## Zn2Mg2SeTe3 in R3m, rhombohedral, uniaxial [11-20] strain of -2%
PBEsol results
volume: 28.6 Å³ per atom

## wurtzite GaAs in P63mc, -0.5% biaxial strain in the (11-20) plane
optB88-vdW results
calculated smallest direct gap: 0.381 eV
experiment: unstrained GaAs (F-43m): band gap = 1.43 eV (bulk)

## Hg3Zn5S5Se3 in P3m1, -1.2% biaxial strain in the (0001) plane
PET-OMAD-S (machine-learned potential) results
volume: 22.2 Å³ per atom

## MgMoN2 in P63/mmc, +2% uniaxial strain along [0001]
PET-OMat-S (machine-learned potential) results
energy relative to the unstrained cell: 5.368 meV/atom
uniaxial stress, positive in tension: 8.772 GPa

## MgGe2HgTe4 in P2/m, monoclinic
r2SCAN results
density of states within about 0.2 eV of the Fermi level: 0.250 states/eV per atom
shear modulus (Hill average): 22.08 GPa
Young's modulus (Hill average): 57.91 GPa
Poisson's ratio (Hill average): 0.311
longitudinal speed of sound in a polycrystal: 3.457 km/s
transverse speed of sound in a polycrystal: 1.811 km/s

## Hf2ZrSnSe8 in P3m1, trigonal
r2SCAN+D3(BJ)-ATM results
remark: without LO-TO splitting
highest zone-center phonon: 266 cm⁻¹

## Ga3BP3Sb in Amm2, orthorhombic
PBEsol results
volume: 19.5 Å³ per atom

## K2Li4LaAcAs4 in C2/m
PBEsol results
remark: doubtful
electron effective mass: 0.76 electron masses

## cubic boron monoarsenide in F-43m, cubic, (110)-plane biaxial strain: +1%
HSE06 results
remark: without LO-TO splitting
highest zone-center phonon: 715 cm⁻¹
experiment: unstrained BAs (zinc blende, F-43m): highest zone-centre phonon = 698 cm⁻¹ (single crystal, 294 K, Raman spectroscopy)

## CaMgYWO6 in Cm, monoclinic
SCAN results
remark: doubtful: it includes the strain energy of another functional's geometry
formation energy: -2.94 eV per atom

## TiNiAs in P63/mmc
r2SCAN results
remark: doubtful: it relaxed to a cell whose proportions differ from the given one's by over 8%
lowest optical phonon at the zone centre (negative if imaginary): -37.14 cm⁻¹

## ScIn2YN4 in C2/m
PBEsol results
formation energy: -0.90 eV per atom

## CsNaOsO4 in I-4
MACE-MPA-0 (machine-learned potential) results
volume: 23.8 Å³ per atom

## Na2LaTlI6 in R3, at 2 GPa
HSE06 results
calculated band gap: 3.67 eV

## TiRu2Pt2Al3 in P4mm, tetragonal
MACE-MPA-0 (machine-learned potential) results
volume: 14.2 Å³ per atom

## MnNi2O6 in P-31m, trigonal
rVV10 results
calculated band gap: 0.38 eV

## La3LuO6 in P3m1, trigonal, uniaxial strain ∥ [0001]: +3.6%, transverse dimensions constant
PBEsol results
lowest optical phonon at the zone centre (negative if imaginary): 49.08 cm⁻¹
mean electronic relative permittivity: 4.782
long-wavelength refractive index (mean over directions): 2.187
birefringence (extraordinary less ordinary index): -0.040

## Zn4SeS2Te in I-4, +2% biaxial strain in the (100) plane, other dimensions held
PBEsol results
remark: without LO-TO splitting
highest zone-center phonon: 285 cm⁻¹

## GdCoGe3 in Fmm2, orthorhombic
HISS results
calculated band gap: 0.00 eV

## Li6Au2IBr3 in C2, monoclinic
r2SCAN+D4 results
hole mass (harmonic mean over directions): 0.726 m_e

## VMo2N3 in R32, rhombohedral
PBEsol results
formation energy: -0.86 eV per atom

## D022 NbPd3 in I4/mmm, tetragonal, (110) plane strained biaxially by -1.5%, remaining dimensions unchanged
r2SCAN results
remark: without LO-TO splitting
highest zone-center phonon: 228 cm⁻¹

## tetragonal strontium molybdate(VI), (100)-plane biaxial strain: +1.5%
DD-RSH-CAM results
calculated band gap: 7.07 eV

## BaPbW2O8 in I-4m2, tetragonal
N12 results
bulk modulus: 59 GPa